| compound | symmetry | case | measured | method | volume [Å³/atom] |
|---|---|---|---|---|---|
| LiAuRe₂O₈ | I4̄, tetragonal | - | - | PBEsol | 13.1 |
| PtPdSi₂ | Pmn2₁, orthorhombic | -1% uniaxial deformation along [100] | - | PET-MAD-S 1.6 (machine-learned potential) | 14.9 |
| YAlInN₃ | P3m1, trigonal | - | - | PBEsol | 11.7 |
| K₂MgFeF₆ | Cmmm, orthorhombic | - | - | PBE+U | 14.0 |
| NbWO5 | I4mm | - | - | SevenNet-l3i5 (machine-learned potential) | 19.3 |
| K4Cd2CS2 | P4/mmm | at 1 GPa | - | PBE | 26.7 |
| 3C-SiC | - | (001)-plane biaxial strain: -0.5% | unstrained SiC (F-43m): volume = 10.35 Å³/atom (diffraction) | SCAN | 10.3 |
| GeH4 | Cmcm | - | - | LDA | 7.8 |
| HfSi3C2Ge2 | P3m1 | - | - | rev-vdW-DF2 | 15.4 |
| Li₂FeCuO₄ | I4̄m2, tetragonal | - | - | PET-OMat-S (machine-learned potential) | 8.9 |
| MgSnSiO₅ | Amm2, orthorhombic | +1.6% uniaxial deformation along [001] | - | PBE | 11.6 |
| TiSiC2 | P63mc | +1.6% uniaxial strain along [0001] | - | MACE-MPA-0 (machine-learned potential) | 11.7 |
| Sr4WFe3O12 | P4/mmm | - | - | PBEsol | 11.6 |
| Zn₂SnGeO₆ | R3, rhombohedral | P = 4 GPa | - | PBE | 10.8 |
| SnNiPF | P4/mmm, tetragonal | - | - | LDA+U | 16.3 |
| Sr₃Zr₃In₂C₂ | P4̄m2, tetragonal | - | - | r2SCAN | 23.9 |